Calculated properties

Formula	Symmetry	Method	Volume [Å³/atom]	experiment
GeS2	P41212	AM05	24	GeS2 (I-42d): volume = 22.88 Å³/atom (diffraction)